Simulation summary

hexagonal SiSn (11-20) surface (space group P63mc, hexagonal), film thickness: 4.2 Å, termination: H | HSE06@PBE | calculated smallest direct gap: 3.651 eV
monoclinic GeSi2N4 (space group P21/m, monoclinic) | HSE06@PBE | calculated smallest direct gap: 5.597 eV
tetragonal GaTaO4 (110) surface (space group I41/amd, tetragonal), t_film = 6.8 Å | HSE06@PBE | calculated smallest direct gap: 4.858 eV
w-InN (11-20) surface, t_film = 9.0 Å | B3LYP | calculated smallest direct gap: 1.453 eV; vs observed: bulk InN (P63mc): band gap 0.7 eV (photoluminescence)
brookite TiO2 (010) surface, t_film = 9.2 Å | DFT (LDA) | calculated smallest direct gap: 2.475 eV; vs observed: bulk TiO2 (brookite, Pbca): band gap 3.2 eV (approximate)
monoclinic Sn2Pt2S7Se (space group Cm, monoclinic), isolated sheet, 2-layer slab | HSE06@PBE | calculated smallest direct gap: 2.299 eV
trigonal MgCdZn2S4 (11-20) surface (space group P3m1, trigonal), t_film = 9.8 Å | DFT-PBE | calculated smallest direct gap: 2.366 eV
monoclinic Sb4S3Te3 (010) surface (space group C2/m, monoclinic), t_film = 8.1 Å | DFT-HSE06 | calculated smallest direct gap: 1.328 eV
rhombohedral GeBi2S2Te2 (space group R3m, rhombohedral), isolated sheet, 2-layer slab | r2SCAN+rVV10 (remark: doubtful: the gap is so narrow that the bands may be crossed or inverted) | calculated smallest direct gap: 0.145 eV
nantokite (CuCl), (110) surface, t_film = 9.4 Å | DFT-HSE06 | calculated smallest direct gap: 2.715 eV; vs observed: bulk CuCl (F-43m): band gap 3.42 eV (single crystal, direct)
monoclinic MoO2Br2 (space group Cc, monoclinic), isolated sheet, 1 layer thick | HSE06@PBE | calculated smallest direct gap: 2.440 eV
HfO2 (space group P42/nmc) | HSE06@PBE | calculated smallest direct gap: 6.530 eV; vs observed: HfO2 (monoclinic, P21/c): smallest direct gap 5.61 eV (powder, 300 K, diffuse reflectance)
tetragonal HfZrS4 (100) surface (space group I-4m2, tetragonal), t_film = 7.6 Å | DFT-PBE | calculated smallest direct gap: 1.275 eV
antifluorite K2Se | HSE06@PBE | calculated smallest direct gap: 3.413 eV
InGaSe3 (space group R3c), (11-20) surface, 3.4 Å film | DFT-r2SCAN | calculated smallest direct gap: 0.946 eV
GeSiO4 (space group P-421m), (001) surface, 16.7 Å film | DFT-HSE06 | calculated smallest direct gap: 2.762 eV
monoclinic Sb2OTe2 (space group C2/m, monoclinic), isolated sheet, 2-layer slab | PBEsol+D3(BJ) | calculated smallest direct gap: 0.418 eV
alpha-cristobalite SiO2 (001) surface (space group P41212, tetragonal), t_film = 10.3 Å | HSE06@PBE | calculated smallest direct gap: 5.754 eV; vs observed: bulk SiO2 (P42/mnm): optical gap 8.75 eV (single crystal, 290 K, optical absorption threshold)
monoclinic Ga4TeSe2S (space group P2/m, monoclinic), isolated sheet, 1 layer thick | HSE06@PBE | calculated smallest direct gap: 2.182 eV
B1 MgTe (110) surface, t_film = 12.5 Å | DFT-PBEsol | calculated smallest direct gap: 0.592 eV; vs observed: bulk MgTe (F-43m): band gap 3.6 eV
rock-salt ScN (space group Fm-3m) | PBE0 | calculated smallest direct gap: 2.704 eV; vs observed: smallest direct gap 2.1 eV (rock-salt)
rhombohedral Al2PAs (11-20) surface (space group R3m, rhombohedral), t_film = 7.9 Å | HSEsol | calculated smallest direct gap: 2.248 eV
SnSiO4 (space group P-421m), (100) surface, 4.5 Å film | DFT-PBEsol | calculated smallest direct gap: 2.609 eV
CuPt-ordered In2AsSb (11-20) surface, t_film = 9.1 Å | DFT-HSE06 | calculated smallest direct gap: 1.216 eV; vs observed: InAs0.50Sb0.50 (alloy, zinc blende, F-43m): band gap 0.11 eV (film, 5 K, magneto-infrared transmission)